First-principles data

GGA-PBE gives Ge1 S1 (R3m) (-1.5% (0001) biaxial strain) a calculated band gap Eg of 0.39 eV. In experiments on unstrained Ge1 S1 (Pnma), the band gap is 1.59 eV (single crystal, room-temperature absorption).
GGA-PBE gives O6 Pb1 Ti2 Zr1 (P4/mmm) a calculated band gap Eg of 0.00 eV.
PBE+D3(BJ) gives Ag1 Na1 O1 (I4/mmm) a calculated band gap Eg of 1.19 eV.
DFT-LDA gives hexagonal BN (+2% (0001) biaxial strain) a calculated band gap Eg of 3.20 eV. When unstrained BN (hexagonal, P63/mmc) is measured, the band gap is 6.4 eV (approximate).